First-principles data

## SrCl2 [P42/mnm], on the lattice of CaCl2
B3PW91 results
calculated band gap: 7.52 eV
expt.: unstrained SrCl2 (Fm-3m): band gap = 7.5 eV (Cl K and L2)

## rhombohedral PbGeSi3 [R3m]
r2SCAN+rVV10 results
calculated band gap: 0.00 eV

## CuPt-type GaAs0.5Sb0.5, under biaxial strain of +3% in the (0001) plane
hybrid DFT (HSE06) results
calculated band gap: 0.18 eV
expt.: unstrained GaAs0.5Sb0.5 (alloy, F-43m): band gap = 0.81 eV

## Mg2Zn2SeTe3 [P-4m2], +0.75% shear strain between [100] and [001]
OFR2 results
calculated band gap: 1.93 eV

## trigonal Co-Ni-Cu-Sn compound CoNiCuSn2 [P3m1], under biaxial strain of +2% in the (11-20) plane
hybrid DFT (HSE06) results
calculated band gap: 0.00 eV

## tetragonal ordered Cd0.5Mg0.5S [P4/mmm]
hybrid DFT (HSE06) results
calculated band gap: 1.23 eV

## tetragonal Mg-Ir-Cu compound Mg4IrCu [I422], under 5 GPa pressure
HISS results
calculated band gap: 0.00 eV

## monoclinic Ag2HgSnS3Se [Cm]
hybrid DFT (HSE06) results
calculated band gap: 0.83 eV

## trigonal Cd3Sn3S2Se4 [P-3m1]
optB88-vdW results
calculated band gap: 0.00 eV

## SrYAgTe3 [Cmcm]
r2SCAN+SOC results
calculated band gap: 0.92 eV

## monoclinic K2HSI [P21/m]
vdW-DF3-opt1 results
calculated band gap: 3.52 eV

## rhombohedral Ti-W compound TiW4 [R-3m]
DFT-PBEsol results
calculated band gap: 0.00 eV

## tetragonal CdSc2Se4 (cadmium scandium selenide) [P-42m]
r2SCAN+D3(BJ) results
calculated band gap: 2.17 eV

## Hg2AsI2 [P-1], at 6 GPa
M05 results
calculated band gap: 2.19 eV

## rhombohedral Cs2K2ZnP2 (cesium potassium zinc phosphide) [R-3m]
hybrid DFT (HSE06) results
calculated band gap: 1.61 eV

## hexagonal Y-Ni-Ga compound YNi2Ga [P63/mmc]
hybrid DFT (HSE06) results
calculated band gap: 0.00 eV

## GaAlB2N4 [R3m]
DFT-PBEsol results
calculated band gap: 2.56 eV

## orthorhombic GaAl5As6 (gallium aluminum arsenide) [C222]
hybrid DFT (HSE06) results
calculated band gap: 2.12 eV

## triclinic GaB4As3PSb [P1]
TASK results
calculated band gap: 1.35 eV

## tetragonal BaPtZn2Ge (barium platinum zinc germanide) [I4mm]
DFT (r2SCAN) results
calculated band gap: 0.00 eV

## orthorhombic GaB2P3 [Imm2]
HSE06@PBE results
calculated band gap: 1.17 eV

## monoclinic Mg6S2Te3Se [Cm]
hybrid DFT (HSE06) results
calculated band gap: 2.46 eV

## orthorhombic ordered Ba2Si0.5Ge0.5O4 [Pmn21]
DFT (r2SCAN) results
calculated band gap: 5.16 eV

## alpha-VIr, [100] axis strained uniaxially by -1.5%
hybrid DFT (HSE06) results
calculated band gap: 0.00 eV

## LaAuZnSb2 [P3m1]
hybrid DFT (HSE06) results
calculated band gap: 0.20 eV

## rhombohedral BeZnSe2 (beryllium zinc selenide) [R3m]
DD-RSH-CAM results
calculated band gap: 3.78 eV

## tetragonal Sr-Ca-La-Ir compound Sr2CaLaIr [P4/mmm]
revTPSS results
calculated band gap: 0.00 eV

## rhombohedral In3Ga2N4As [R3m]
hybrid DFT (HSE06) results
calculated band gap: 0.00 eV

## monoclinic Ta-Os-Rh compound TaOsRh2 [C2/m]
optPBE-vdW results
calculated band gap: 0.00 eV

## rhombohedral Ba-Pd-Li-Ga compound BaPdLiGa [R3m]
hybrid DFT (HSE06) results
calculated band gap: 0.00 eV

## ScAgCuCd [F-43m]
vdW-DF-cx results
calculated band gap: 0.00 eV

## tetragonal YSi2NbO8 [I-4m2]
DD-r2SCANH results
calculated band gap: 5.03 eV